Formula	Space group	System	Functional	Remark	Result	experiment
monoclinic PtPd2NiSi4	Pm, monoclinic	+3% strain applied along the [010] axis	PBEsol	-	mean density of states in a window of roughly ±0.2 eV centred on EF 0.252 states/eV per atom; stress along the uniaxial loading direction (positive for tension) 3.339 GPa	-
Cu3Se2	P4mm	-	PBE	-	mean density of states in a window of roughly ±0.2 eV centred on EF 0.487 states/eV per atom	-
monoclinic ZrNb3C2N2	Pm, monoclinic	-	r²SCAN	-	mean density of states in a window of roughly ±0.2 eV centred on EF 0.530 states/eV per atom	-
rhombohedral TiBiFe2O6	R3, rhombohedral	-2.25% strain applied along the [11-20] axis	PBE	doubtful: the cells may differ in a second way, such as a distortion that only some of them made, so their differences needn't come from the stated change	mean density of states in a window of roughly ±0.2 eV centred on EF 0.584 states/eV per atom; spin polarisation in the vicinity of the Fermi level -3.93 %; highest spin magnetic moment among all atomic sites 3.433 μB; total energy per atom referenced to zero strain -0.433 meV atom⁻¹; stress along the uniaxial loading direction (positive for tension) -2.802 GPa	-
trigonal PbGe7	P3m1, trigonal	-2% strain applied along the [0001] axis	AM05+SOC	-	mean density of states in a window of roughly ±0.2 eV centred on EF 0.127 states/eV per atom	-
tetragonal Sr2TiTaO6	P4/mmm, tetragonal	+0.75% shear, axes [110] and [001]	vdW-DF-C09	-	mean density of states in a window of roughly ±0.2 eV centred on EF 0.197 states/eV per atom; total energy per atom referenced to zero strain 0.191 meV atom⁻¹; τ 0.650 GPa	-
TaVWC2	R3m	-	RPBE	-	mean density of states in a window of roughly ±0.2 eV centred on EF 0.606 states/eV per atom	-
NiAs-type chromium monoantimonide	-	-	PBEsol	-	mean density of states in a window of roughly ±0.2 eV centred on EF 0.570 states/eV per atom; spin polarisation in the vicinity of the Fermi level 30.27 %; highest spin magnetic moment among all atomic sites 2.645 μB	ordered moment = 2.8 μB (NiAs type, for Cr, neutron diffraction)
VSe2	-	sheet, +2.4% biaxial strain in its plane	PBEsol	not the ground state; doubtful	mean density of states in a window of roughly ±0.2 eV centred on EF 0.562 states/eV per atom	-
tetragonal ZnCu2SnO4	P4mm, tetragonal	-	vdW-DF-C09	doubtful	mean density of states in a window of roughly ±0.2 eV centred on EF 0.295 states/eV per atom	-
rhombohedral Nb3WMo3	R3m, rhombohedral	ε_biax = +1% in the (0001) plane	PBEsol	-	mean density of states in a window of roughly ±0.2 eV centred on EF 0.819 states/eV per atom; total energy per atom referenced to zero strain 3.030 meV atom⁻¹; mean biaxial stress (tension positive) 3.171 GPa	-
trigonal TaWCrP3	P3m1, trigonal	-	r²SCAN	-	mean density of states in a window of roughly ±0.2 eV centred on EF 0.526 states/eV per atom	-
VSeTe	P-6m2	-	PBE	-	mean density of states in a window of roughly ±0.2 eV centred on EF 0.550 states/eV per atom; spin polarisation in the vicinity of the Fermi level -27.24 %; highest spin magnetic moment among all atomic sites 0.836 μB	-
hcp Rh	P63/mmc	-	PBEsol	-	mean density of states in a window of roughly ±0.2 eV centred on EF 1.608 states/eV per atom	-
simple cubic Bi	Pm-3m	-	LDA	-	mean density of states in a window of roughly ±0.2 eV centred on EF 0.539 states/eV per atom; ⟨vF⟩ 17.18 10⁵ m/s	-
Mn2IrCoGe2	P-6m2	+2% biaxial strain in the (0001) plane, other dimensions held	PBEsol	-	mean density of states in a window of roughly ±0.2 eV centred on EF 0.720 states/eV per atom; spin polarisation in the vicinity of the Fermi level -6.66 %; highest spin magnetic moment among all atomic sites 2.859 μB; mean biaxial stress (tension positive) 8.748 GPa	-
orthorhombic CrTi2HfN4	Pmmm, orthorhombic	+2% biaxial strain parallel to (001), zero out-of-plane strain	rVV10	-	mean density of states in a window of roughly ±0.2 eV centred on EF 0.423 states/eV per atom; spin polarisation in the vicinity of the Fermi level -7.17 %; highest spin magnetic moment among all atomic sites 2.115 μB	-
NbMoN2	P-3m1	-	PBE	-	mean density of states in a window of roughly ±0.2 eV centred on EF 0.413 states/eV per atom; ⟨vF⟩ 5.835 10⁵ m/s	-
α′-Ag3In	-	-	r²SCAN	-	mean density of states in a window of roughly ±0.2 eV centred on EF 0.286 states/eV per atom; polycrystalline shear modulus in the Voigt-Reuss-Hill approximation 23.79 GPa; Young's modulus (Voigt–Reuss–Hill average) 65.75 GPa; energy difference ΔE with respect to the P-6m2 phase -72.77 meV atom⁻¹; Poisson's ratio from the Hill-averaged bulk and shear moduli 0.382; longitudinal wave speed cL in a polycrystal 3.547 km s⁻¹	Ag3In (alloy, P63/mmc): Young's modulus = 82.3 GPa (303 K, nanoindentation)
4H-metallic silver	-	input structure in space group P63/mmc	PBE	-	mean density of states in a window of roughly ±0.2 eV centred on EF 0.278 states/eV per atom; polycrystalline shear modulus in the Voigt-Reuss-Hill approximation 27.90 GPa; Young's modulus (Voigt–Reuss–Hill average) 75.95 GPa; ΔE vs. FCC 3.28 meV atom⁻¹; Poisson's ratio from the Hill-averaged bulk and shear moduli 0.361; longitudinal wave speed cL in a polycrystal 3.575 km s⁻¹	Ag (Fm-3m): shear modulus = 30.3 GPa (293 K, isotropic aggregate), Young's modulus = 82.7 GPa (293 K, isotropic aggregate), longitudinal speed of sound = 3.6 km/s (isotropic); Ag (phase not stated): Poisson's ratio = 0.37 (drawn, annealed)
Zr4AgCu	C2/m	+1.5% uniaxial strain along [010]	LDA	-	mean density of states in a window of roughly ±0.2 eV centred on EF 0.675 states/eV per atom	-
TaW	Cmmm	-3% uniaxial strain along [100]	RPBE	-	mean density of states in a window of roughly ±0.2 eV centred on EF 0.712 states/eV per atom; ⟨vF⟩ 6.553 10⁵ m/s; total energy per atom referenced to zero strain 10.82 meV atom⁻¹; stress along the uniaxial loading direction (positive for tension) -7.378 GPa	-
HfTiSi4	Amm2	-1% uniaxial strain along [001]	PBE	doubtful: the average over energy may be far from the value at the Fermi level itself, and can even change the other way	mean density of states in a window of roughly ±0.2 eV centred on EF 0.242 states/eV per atom	-
hexagonal manganese diboride	P6/mmm, hexagonal	+6.75% shear, axes [11-20] and [0001]	PBE	not the ground state	mean density of states in a window of roughly ±0.2 eV centred on EF 0.322 states/eV per atom; ⟨vF⟩ 4.698 10⁵ m/s; spin polarisation in the vicinity of the Fermi level 2.25 %; highest spin magnetic moment among all atomic sites 1.814 μB; total energy per atom referenced to zero strain 14.46 meV atom⁻¹; τ 9.128 GPa	unstrained MnB2 (P6/mmm): ordered moment = 2.6 μB (powder, for Mn, neutron diffraction)
tetragonal LaIrIn5	P4/mmm, tetragonal	ε_biax = +0.8% in the (001) plane	LDA (VWN)+SOC	-	mean density of states in a window of roughly ±0.2 eV centred on EF 0.343 states/eV per atom	-
cubic La2RuMnO6	Fm-3m, cubic	-	LDA	-	mean density of states in a window of roughly ±0.2 eV centred on EF 0.292 states/eV per atom; spin polarisation in the vicinity of the Fermi level -17.82 %; highest spin magnetic moment among all atomic sites 2.208 μB	-
hcp elemental cadmium	-	+1.5% strain applied along the [11-20] axis	PBE	-	mean density of states in a window of roughly ±0.2 eV centred on EF 0.313 states/eV per atom; ⟨vF⟩ 11.79 10⁵ m/s; total energy per atom referenced to zero strain 0.482 meV atom⁻¹; stress along the uniaxial loading direction (positive for tension) 0.507 GPa	-
SnTaSeTe3	P3m1	-	vdW-DF2	-	mean density of states in a window of roughly ±0.2 eV centred on EF 1.016 states/eV per atom	-
cubic ordered Ba0.5Sr0.5RuO3	Fm-3m, cubic	ε_biax = -1.5% in the (111) plane	PBEsol	-	mean density of states in a window of roughly ±0.2 eV centred on EF 0.555 states/eV per atom; spin polarisation in the vicinity of the Fermi level 6.82 %; highest spin magnetic moment among all atomic sites 0.763 μB; total energy per atom referenced to zero strain 5.903 meV atom⁻¹; mean biaxial stress (tension positive) -4.783 GPa	-
tetragonal Na2Ni2CS	P4mm, tetragonal	ε_biax = +1% in the (001) plane	PBEsol	-	mean density of states in a window of roughly ±0.2 eV centred on EF 0.439 states/eV per atom; total energy per atom referenced to zero strain 1.131 meV atom⁻¹; mean biaxial stress (tension positive) 1.159 GPa	-
tetragonal CaVSi	P4/nmm, tetragonal	keeping the CaMnSi lattice	PBEsol	-	mean density of states in a window of roughly ±0.2 eV centred on EF 0.713 states/eV per atom	-
tetragonal Y2NiSiO6	P4/mmm, tetragonal	keeping the La2NiSiO6 lattice	PBE	-	mean density of states in a window of roughly ±0.2 eV centred on EF 0.173 states/eV per atom; spin polarisation in the vicinity of the Fermi level -43.34 %; highest spin magnetic moment among all atomic sites 0.535 μB	-